Calculated properties

compound & symmetry & case & observed & theory & remark & result \\
\hline
marcasite-type ruthenium diarsenide & Pnnm, orthorhombic & under uniaxial strain of +1% in the [001] direction & unstrained RuAs2 (Pnnm): volume 16.61 Å³/atom (diffraction) & r2SCAN & - & volume 17.0 A^3/atom \\
Si3Ge5 & R3m, rhombohedral & - & - & r2SCAN & - & lowest Γ-point phonon frequency excluding acoustic modes (imaginary reported as negative) 59.51 cm-1; directionally averaged lattice thermal conductivity κ_L at room temperature 41.46 W/m-K; 300 K lattice thermal conductivity (LTC) transverse to the c axis 48.79 W/m-K; orientation-averaged phonon thermal conductivity at room temperature for isotopically pure material 46.61 W/m-K \\
HfTaGe & Fmmm, orthorhombic & - & - & r2SCAN & - & electronic DOS in a window of about ±0.2 eV centered on the Fermi energy 0.487 states/eV per atom; direction-averaged Drude plasma frequency 4.046 eV; direction-averaged resistivity scaling figure of merit (ρ_0λ) 14.99 10⁻¹⁶ Ω m² \\
Fe7Al2 & P-3m1, trigonal & - & - & optB88-vdW & - & theoretical bandgap 0.00 eV \\
TiIrRhPb & I-4m2, tetragonal & - & - & HSE06 & - & bulk elastic modulus 212 GPa \\
TlZnF3 & Pm-3m, cubic & - & - & PET-MAD-S 1.6 (machine-learned potential) & - & bulk elastic modulus 81 GPa \\
MgCdSSe & R3m & -0.75% biaxial strain in the (0001) plane & - & DD-RSH-CAM & - & theoretical lowest direct band-gap energy E_dir 2.801 eV \\
Cr2Ru5Ir & I4/mmm, tetragonal & - & - & LDA & not the ground state; doubtful: it includes the strain energy of another functional's geometry & heat of formation 0.05 eV atom⁻¹ \\
cubic perovskite BZO & - & +2% [001] uniaxial strain, lateral dimensions fixed & - & optB88-vdW & - & energy difference ΔE with respect to the unstrained lattice 5.366 meV per atom; σ (uniaxial, tension positive) 5.472 GPa \\
SrZnPt2Sn & I-4m2 & - & - & GAM & - & heat of formation -0.43 eV atom⁻¹ \\
ZrP2O6F2 & P-3m1, trigonal & - & - & M06 & - & theoretical bandgap 6.94 eV \\
θ-tantalum mononitride & - & biaxially strained by +1.5% in the (10-10) plane & - & r2SCAN & - & lowest Γ-point phonon frequency excluding acoustic modes (imaginary reported as negative) 494.6 cm-1 \\
Ir2ZnGe & Fm-3m & - & - & r2SCAN & - & electron mean free path λ (300 K) 14.80 nm \\
ZnCdO4 & P21/c, monoclinic & - & - & MACE-MPA-0 (machine-learned potential) & - & heat of formation -0.78 eV atom⁻¹ \\
CaSnN2 & I-42d & - & - & HSE06 & - & crystallographic density D_x 4.897 g/cm3; average nearest-neighbor distance 2.148 Å; cell parameter a 5.596 Å; lattice parameter c 8.093 Å; ⟨d⟩ from the Ca site to its 4 NNs 2.400 Å \\
NiSi & Pmmn & +3.38% shear strain between [001] and [010] & - & SCAN & - & electronic DOS in a window of about ±0.2 eV centered on the Fermi energy 0.256 states/eV per atom; mean magnitude of the group velocity on the Fermi surface 6.083 10⁵ m/s; energy difference ΔE with respect to the unstrained lattice 5.145 meV per atom; τ 4.518 GPa \\